First-principles data

According to rev-vdW-DF2, ZrTiNb2N4 (space group C2/m) (remark: doubtful: it includes the strain energy of another functional's geometry) has an E$_{f}$ of -1.5 eV/atom.
According to PBEsol, a (11$\bar{2}$0) slab of GaAlNP (space group P3m1, no. 156) (8.7 Å thick film) has an E$_{vac}$ − E$_{CBM}$ of 4.3 eV.
At the HSE06@PBE level, an ultrathin sheet of Ge$_{2}$Sb$_{4}$Se$_{3}$Te$_{5}$ (space group Cm, no. 8) (1L) shows a theoretical lowest direct band-gap energy E$_{dir}$ of 0.793 eV.
According to PBEsol+D3(BJ), a (10$\bar{1}$0) slab of wurtzite gallium nitride (5.5 Å thick film) has an E$_{vac}$ − E$_{CBM}$ of 3.8 eV. When it is measured, the electron affinity is 4.06 eV ((10-10) face, scanning tunnelling spectroscopy in vacuum).
At the PBEsol level, TiRu$_{3}$O$_{8}$ (space group Cmmm, no. 65) shows a N(E) within ~0.4 eV of E$_{F}$ of 0.629 states/eV per atom.
At the r2SCAN level, Sb substituting for Ge in LiGe2N3 (space group Cmc21) (1 in 12) shows a cell spin magnetic moment of 1 μ_B and a largest on-site spin moment of 0.237 μ_B.
According to PBEsol, a (100) slab of Na$_{3}$In (space group I4/mmm, no. 139) (7.3 Å thick film) has a theoretical electronic band gap of 0.0 eV.
At the PBEsol level, a (10$\bar{1}$0) slab of Zr$_{2}$TiN$_{3}$ (space group P$\bar{3}$m1, no. 164) (8.2 Å thick film) shows a nearest-neighbor distance averaged over all atoms of 2.081 Å, a film thickness t from the outermost nuclear positions of 6.986 Å and a minimum nearest-neighbour distance of 1.919 Å.